First-principles data

ZnThTeO<sub>6</sub> (P-31c, No. 163) was studied in HSE, where its theoretical energy gap equals 5.13 eV.
Sr2GaSbO6 (Fm-3m) was studied in HSE, where its ΔE<sub>f</sub> equals -2.27 eV per atom.
LiYbGa<sub>4</sub> (P-6m2, No. 187) was studied in r²SCAN, where its crystal density equals 6.93 g/cm3, its cohesive energy E<sub>c</sub> equals 3.02 eV per atom and its density of states at the Fermi level equals 0.615 per eV per atom.
Sr<sub>2</sub>Ca<sub>2</sub>Pd (P4/mmm, No. 123) was studied in r²SCAN, where its total magnetic moment per atom equals 0.00 μ_B/atom.
Within HSE, Sr<sub>8</sub>H<sub>8</sub>I<sub>5</sub>Br<sub>3</sub> (Pm, No. 6) is found to have a theoretical direct gap E<sub>g</sub>^dir of 4.26 eV.
Within r²SCAN, NiAs-type molybdenum mononitride (P6<sub>3</sub>/mmc, No. 194) is found to have a cell volume per atom of 10.0 A^3/atom. When MoN (P63mc) is measured, the volume is 10.01 Å³/atom (diffraction).
Within r2SCAN+rVV10, Pb<sub>2</sub>Ru(CN)<sub>6</sub> (P-3, No. 147) is found to have a lowest optic-mode frequency ω<sub>opt</sub>,min of 64 cm⁻¹, an ω<sub>max</sub>(Γ) with LO–TO splitting of 2179 cm⁻¹, a combined spectral width of the hyperbolic regions of 101 cm⁻¹ and a frequency of the softest polar mode of 84 cm⁻¹.
LiBa<sub>2</sub>AgTe<sub>4</sub> (P-4m2, No. 115) was studied in r2SCAN+rVV10, where its ΔE<sub>f</sub> equals -1.28 eV per atom.
BaPdP<sub>2</sub> (Cmcm, No. 63) was studied in r²SCAN, where its current spin polarization P (majority minus minority) equals 0.0 %, its minimum plasma energy ħω_p over all directions equals 0.36 eV, its max. eigenvalue of the ω<sub>p</sub> tensor equals 3.02 eV, its ρλ product equals 57.7 10⁻¹⁶ Ω m², its ρλ along the best axis equals 27.4 10⁻¹⁶ Ω m² and its Fermi velocity (RMS average) equals 4.46 10⁵ m/s.
Within r2SCAN+rVV10, BaAl<sub>2</sub>P<sub>2</sub> (P6<sub>3</sub>/mmc, No. 194) is found to have a ΔE<sub>f</sub> of -0.81 eV per atom.
scandium sesquiselenide (P3m1, No. 156) was studied in r²SCAN, where its cell volume per atom equals 24.8 A^3/atom.
KSb<sub>2</sub> (C2/m, No. 12) was studied in r2SCAN+rVV10, where its ΔE<sub>f</sub> equals -0.39 eV per atom.